We ran rVV10 on I_Br in ytterbium oxybromide (space group No. 129) (substitution level 1/8) and found that its substitution energy is 0.48 eV.
We ran r2SCAN on La_Y in YNi3Zn2 (space group No. 65) (substitution level 1/6) and found that its a-axis length is 5.065 Å, its b-axis length is 8.508 Å, its c is 4.030 Å, its doped-site bond distance d_avg, averaged over the 18 nearest neighbours is 3.123 Å and its change in cell volume per atom is 0.980 %.
We ran HSE06 on SrPt2ZnGe (100) (space group No. 119) (film thickness 4.3 Å) (remark: doubtful: it includes the strain energy of another functional's geometry) and found that its surface formation energy is 0.98 J m-2.
When the (100) surface of MgLaCuGa2 (space group I-4m2) (8.5 Å film) is calculated with r2SCAN, the surface formation energy is 1.15 J m-2.
When GdCu2Si2 (space group I4/mmm) is calculated with PBEsol, the mean density of states in a window of roughly ±0.2 eV centred on E_F is 0.260 states/eV per atom, the electron spin polarization in an energy window around E_F is -5.54 % and the maximum spin magnetic moment on a single atom is 6.794 μ_B. In experiments on GdCu2Si2 (I4/mmm), the ordered moment is 7.2 μB (for Gd, give or take 0.4, at 2 K).
We ran PET-MAD-S 1.6+D3(BJ) (machine-learned potential) on Ca2Sn2SeS3 (space group No. 139) and found that its G_Hill is 30.37 GPa, its modulus of elasticity (Hill average) is 77.69 GPa, its highest Gamma-point phonon wavenumber of the calculated cell is 237.6 cm⁻¹, its energy of mixing ΔE_mix (reference states: CaSnS2 and CaSnSe2, both in space group P4/mmm) is 4.669 meV per atom, its Poisson's ratio ν_H in the Hill approximation is 0.279 and its polycrystalline longitudinal elastic wave velocity v_l is 4.858 km s⁻¹.
When neutral Ca_i in CaYPt4In2 (space group No. 187) (vs. pure elements, 32 atoms/cell) is calculated with PET-OMAD-S (machine-learned potential), the formation energy is 0.43 eV.
We ran r2SCAN on Sn substituting for Ga (site 3 of 3) in Ba2Pt3PdGa4 (space group C222) (1 in 12) and found that its substitution energy is 0.11 eV.